luzonite-type In$_{3}$GaAs$_{4}$ (P$\bar{4}$3m, cubic), gap: own, wavelength: 193, period: 100, width: 30, height: 150
functional: r2SCAN with the gap of VASP's r2SCAN+rVV10, with independent particles
film's refractive index n at 193 nm: 1.24
film's extinction coefficient k at 193 nm: 2.50

orthorhombic Li$_{2}$Tl$_{2}$GeTe$_{4}$ (Ibam, orthorhombic), (001) slab
functional: r2SCAN+rVV10
surface energy: 0.29 J/m2

monoclinic Ag$_{2}$SO$_{3}$ (P2$_{1}$/c, monoclinic)
functional: r2SCAN+rVV10
volume: 14.2 Å³/atom
lab value: volume 14.69 Å³/atom (diffraction)

tetragonal Ti$_{4}$MoTe$_{4}$ (I4/m, tetragonal), (130) slab
functional: PBEsol
surface energy: 0.61 J/m2

orthorhombic Rb$_{2}$S$_{5}$ (P2$_{1}$2$_{1}$2$_{1}$, orthorhombic)
functional: r2SCAN+rVV10
net magnetic moment: 0.00 μB/atom

orthorhombic HoBr$_{2}$F (Cmcm, orthorhombic)
functional: r2SCAN+rVV10
remark: 4f moments left out
net magnetic moment: 0.00 μB/atom

chalcopyrite MgGeP$_{2}$
functional: r2SCAN's bands fitted to HSE06's (with spin-orbit coupling)
band gap of the bands used, in HSE06 with spin-orbit coupling: 2.07 eV

orthorhombic BaSi$_{6}$N$_{8}$ (Imm2, orthorhombic), (110) slab
functional: r2SCAN+rVV10
remark: may be polar
surface energy: 2.71 J/m2